Simulation summary

[r2SCAN+rVV10] Ba3ZnO4 in C2/c, no spin: formation energy = -2.5 eV/atom
[DFT (r2SCAN)] β-nickel monoaluminide: formation energy = -0.7 eV/atom [observed: formation enthalpy -120 kJ/mol (thermochemical measurement)]
[DFT (r2SCAN)] bismuth nitride (BiN) in Fm-3m: formation energy = 0.8 eV/atom
[hybrid DFT (HSE06)] SrCu2O2 in I41/amd: formation energy = -1.4 eV/atom
[DFT (r2SCAN)] K3GeO3(NH2) in P-1: formation energy = -1.4 eV/atom
[DFT (r2SCAN)] cadmium pyroarsenate (Cd2As2O7) in C2/c: formation energy = -1.4 eV/atom
[r2SCAN+rVV10] SrRuB in P4/nmm: formation energy = -0.3 eV/atom
[DFT (r2SCAN)] V3Cr2 in I4/mmm: formation energy = 0.0 eV/atom
[DFT (r2SCAN)] Li4Ag7Cd in P-1: formation energy = -0.1 eV/atom
[r2SCAN+rVV10] NaLuO2 in R-3m: formation energy = -3.1 eV/atom
[r2SCAN+U] ordered Ca3Fe2Zr1.75Ti0.25SiO12 in P-1: formation energy = -3.1 eV/atom
[DFT (r2SCAN)] Fe5AlSi4 in C2/m: formation energy = -0.3 eV/atom